Calculated properties

crystal & space group & system & theory & V/N [A^3/atom] & experimental value \\
\hline
HfSiF8 & P21 & - & r2SCAN+rVV10 & 13.4 & - \\
trigonal GeMnO$_{6}$Te & P3 & - & r2SCAN+U+rVV10 & 11.0 & - \\
MgTa2Mn & I4/mmm & - & DFT (r2SCAN) & 17.3 & - \\
orthorhombic Ag$_{2}$O$_{4}$SnSr & Pbcm & - & DFT (r2SCAN) & 16.5 & - \\
monoclinic NaPo$_{2}$Zn$_{2}$ & C2/m & spin polarisation off & DFT (r2SCAN) & 33.5 & - \\
tetragonal AsKMg & P4/nmm & - & r2SCAN+rVV10 & 26.2 & - \\
tetragonal NiO$_{4}$Os & I4$_{1}$md & - & r2SCAN+U & 10.4 & - \\
orthorhombic Ge$_{2}$LaSc & Pnma & spin polarisation off & DFT (r2SCAN) & 23.4 & - \\
triclinic Lu$_{2}$NiO$_{5}$ & P$\bar{1}$ & - & r2SCAN+U & 12.1 & - \\
Mn2NiAu & I4/mmm & - & DFT (r2SCAN) & 14.4 & - \\
monoclinic Fe$_{12}$Li$_{11}$MgS$_{12}$Se$_{12}$ & C2 & - & r2SCAN+rVV10 & 21.1 & - \\
tetragonal In$_{4}$PbTe$_{3}$ & I4/mcm & - & r2SCAN+rVV10 & 30.5 & - \\
Y4RuTe & Pnma & - & DFT (r2SCAN) & 26.7 & - \\
YSi5 & R-3m & - & DFT (r2SCAN) & 20.2 & - \\
triclinic Ag$_{2}$Be$_{2}$S$_{5}$Sn & P1 & - & r2SCAN+rVV10 & 19.4 & - \\
triclinic MnO$_{6}$SrW & P$\bar{1}$ & - & r2SCAN+U & 13.9 & - \\
triclinic CuNO$_{6}$W & P$\bar{1}$ & - & r2SCAN+rVV10 & 11.8 & - \\
Ti6VFe5N2 & R-3m & - & DFT (r2SCAN) & 12.5 & - \\
trigonal Ba$_{3}$LuO$_{9}$SnTa & P3m1 & - & hybrid DFT (HSE06) & 14.5 & - \\
orthorhombic NbS$_{4}$V & Pmmn & - & r2SCAN+rVV10 & 18.6 & - \\
monoclinic CrF$_{7}$V & Cm & - & r2SCAN+U+rVV10 & 11.9 & - \\
ZrO(CO3) & Pbcm & - & r2SCAN+rVV10 & 12.5 & - \\
monoclinic BiNaO$_{2}$ & C2/c & - & DFT (r2SCAN) & 15.5 & volume = 15.60 Å³/atom (diffraction) \\
monoclinic ordered ZnSnAs$_{1.5}$P$_{0.5}$ & Cc & - & r2SCAN+rVV10 & 24.3 & - \\